{"compound": "orthorhombic ZrTaGe2", "space_group": "#47", "method": "PBE", "remark": "without LO-TO splitting", "highest phonon wavenumber at q = 0 (without LO–TO splitting) [1/cm]": 280}
{"compound": "orthorhombic In2Ga2Sb3As", "space_group": "#25", "method": "PET-MAD-S 1.6 (machine-learned potential)", "remark": "without LO-TO splitting", "highest phonon wavenumber at q = 0 (without LO–TO splitting) [1/cm]": 221}
{"compound": "CaZnO2", "space_group": "P3m1", "system": "-3% biaxial strain in the (11-20) plane", "method": "LDA", "remark": "without LO-TO splitting", "highest phonon wavenumber at q = 0 (without LO–TO splitting) [1/cm]": 551}
{"compound": "Al5P2As2Sb", "space_group": "Imm2", "method": "PET-MAD-S 1.6 (machine-learned potential)", "remark": "without LO-TO splitting", "highest phonon wavenumber at q = 0 (without LO–TO splitting) [1/cm]": 437}
{"compound": "HfWO5", "space_group": "Pmm2", "method": "PET-OMat-S (machine-learned potential)", "remark": "without LO-TO splitting", "highest phonon wavenumber at q = 0 (without LO–TO splitting) [1/cm]": 878}
{"compound": "trigonal YLuAl2O6", "space_group": "#164", "method": "MACE-MPA-0 (machine-learned potential)", "remark": "without LO-TO splitting", "highest phonon wavenumber at q = 0 (without LO–TO splitting) [1/cm]": 824}
{"compound": "Sn2Si3C5", "space_group": "R3m", "method": "MACE-MPA-0 (machine-learned potential)", "remark": "without LO-TO splitting", "highest phonon wavenumber at q = 0 (without LO–TO splitting) [1/cm]": 784}
{"compound": "wurtzite InSb", "system": "(0001)-plane biaxial strain: -1.5%", "experiment": "unstrained InSb (F-43m): highest zone-centre phonon = 184.8 cm⁻¹", "method": "r2SCAN+rVV10", "remark": "without LO-TO splitting", "highest phonon wavenumber at q = 0 (without LO–TO splitting) [1/cm]": 185}
{"compound": "trigonal Y2CdSe4", "space_group": "#156", "system": "at a pressure of 1.5 GPa", "method": "SevenNet-0 (machine-learned potential)", "remark": "without LO-TO splitting", "highest phonon wavenumber at q = 0 (without LO–TO splitting) [1/cm]": 280}
{"compound": "tetragonal Ba2TiTaO6", "space_group": "#123", "method": "PET-OMat-S (machine-learned potential)", "remark": "without LO-TO splitting", "highest phonon wavenumber at q = 0 (without LO–TO splitting) [1/cm]": 555}
{"compound": "rhombohedral TlInTe3", "space_group": "#160", "method": "LDA", "remark": "without LO-TO splitting", "highest phonon wavenumber at q = 0 (without LO–TO splitting) [1/cm]": 126}
{"compound": "Pb3Si7", "space_group": "R3m", "method": "PET-MAD-S 1.6 (machine-learned potential)", "remark": "without LO-TO splitting", "highest phonon wavenumber at q = 0 (without LO–TO splitting) [1/cm]": 474}
{"compound": "half-Heusler TiCoAs", "system": "at a pressure of 10 GPa", "method": "PBE", "remark": "without LO-TO splitting", "highest phonon wavenumber at q = 0 (without LO–TO splitting) [1/cm]": 308}
{"compound": "orthorhombic Ti3Hf2C2N3", "space_group": "#44", "method": "MACE-MPA-0 (machine-learned potential)", "remark": "without LO-TO splitting", "highest phonon wavenumber at q = 0 (without LO–TO splitting) [1/cm]": 615}
{"compound": "monoclinic Mg6SSe5", "space_group": "#8", "method": "PET-OMAD-S (machine-learned potential)", "remark": "without LO-TO splitting", "highest phonon wavenumber at q = 0 (without LO–TO splitting) [1/cm]": 336}
{"compound": "monoclinic Mg2Cd2CaZnSe6", "space_group": "#8", "method": "PBEsol", "remark": "without LO-TO splitting", "highest phonon wavenumber at q = 0 (without LO–TO splitting) [1/cm]": 296}
{"compound": "AsSbI6", "system": "nanosheet", "method": "PBE", "remark": "without LO-TO splitting", "highest phonon wavenumber at q = 0 (without LO–TO splitting) [1/cm]": 187}
{"compound": "hcp Hf", "space_group": "P63/mmc", "method": "r²SCAN", "remark": "without LO-TO splitting", "highest phonon wavenumber at q = 0 (without LO–TO splitting) [1/cm]": 93}
{"compound": "trigonal NbMo2", "space_group": "#164", "system": "under biaxial strain of +3.6% in the (0001) plane, other dimensions fixed", "method": "r²SCAN", "remark": "without LO-TO splitting", "highest phonon wavenumber at q = 0 (without LO–TO splitting) [1/cm]": 204}
{"compound": "trigonal Al3AsSb2", "space_group": "#156", "system": "strained +1.5% in shear between [0001] and [1-100]", "method": "PBEsol", "remark": "without LO-TO splitting", "highest phonon wavenumber at q = 0 (without LO–TO splitting) [1/cm]": 354}
{"compound": "InGaSb2", "space_group": "P3m1", "system": "-2% biaxial strain in the (0001) plane", "method": "PET-OMat-S (machine-learned potential)", "remark": "without LO-TO splitting", "highest phonon wavenumber at q = 0 (without LO–TO splitting) [1/cm]": 196}
{"compound": "Hf3Zr3Al6C10", "space_group": "P-3m1", "method": "PET-OMAD-S (machine-learned potential)", "remark": "without LO-TO splitting", "highest phonon wavenumber at q = 0 (without LO–TO splitting) [1/cm]": 802}
{"compound": "HfO2", "space_group": "P-3m1", "system": "+3.6% shear strain between [11-20] and [0001]", "experiment": "unstrained HfO2 (monoclinic, P21/c): highest zone-centre phonon = 774 cm⁻¹ (highest Raman-active mode, Raman spectroscopy)", "method": "PBE+D3(BJ)", "remark": "without LO-TO splitting", "highest phonon wavenumber at q = 0 (without LO–TO splitting) [1/cm]": 556}
{"compound": "NiAs-type MnSe", "method": "r²SCAN", "remark": "without LO-TO splitting", "highest phonon wavenumber at q = 0 (without LO–TO splitting) [1/cm]": 217}
{"compound": "w-AlN", "experiment": "AlN (F-43m): highest zone-centre phonon = 646 cm⁻¹ (film, infrared spectroscopic ellipsometry)", "method": "rSCAN", "remark": "without LO-TO splitting", "highest phonon wavenumber at q = 0 (without LO–TO splitting) [1/cm]": 747}
{"compound": "cubic InF3", "space_group": "#221", "system": "(110)-plane biaxial strain: -2%", "method": "LDA", "remark": "doubtful; without LO-TO splitting", "highest phonon wavenumber at q = 0 (without LO–TO splitting) [1/cm]": 653}
{"compound": "ZrSSe", "system": "nanosheet, strained +2% along both in-plane axes", "method": "PBEsol", "remark": "without LO-TO splitting", "highest phonon wavenumber at q = 0 (without LO–TO splitting) [1/cm]": 306}
{"compound": "trigonal MgZn3O4", "space_group": "#156", "system": "under biaxial strain of +1% in the (0001) plane, other dimensions fixed", "method": "PBE", "remark": "without LO-TO splitting", "highest phonon wavenumber at q = 0 (without LO–TO splitting) [1/cm]": 557}
{"compound": "orthorhombic LuTaO4", "space_group": "#65", "method": "PBE", "remark": "without LO-TO splitting", "highest phonon wavenumber at q = 0 (without LO–TO splitting) [1/cm]": 789}
{"compound": "monoclinic Sc3YAl2N6", "space_group": "#12", "method": "MACE-MPA-0 (machine-learned potential)", "remark": "without LO-TO splitting", "highest phonon wavenumber at q = 0 (without LO–TO splitting) [1/cm]": 607}
{"compound": "NbOI2", "space_group": "C2", "system": "-3% uniaxial strain along [001]", "experiment": "unstrained NbOI2 (C2): highest zone-centre phonon = 612 cm⁻¹ (Raman)", "method": "r2SCAN+rVV10", "remark": "without LO-TO splitting", "highest phonon wavenumber at q = 0 (without LO–TO splitting) [1/cm]": 479}
{"compound": "4H-Ge", "space_group": "P63/mmc", "system": "+2.25% biaxial strain in the (10-10) plane, other dimensions held", "experiment": "unstrained Ge (diamond type, Fd-3m): highest zone-centre phonon = 301 cm⁻¹ (Raman scattering)", "method": "GFN1-xTB (tight binding)", "remark": "without LO-TO splitting", "highest phonon wavenumber at q = 0 (without LO–TO splitting) [1/cm]": 214}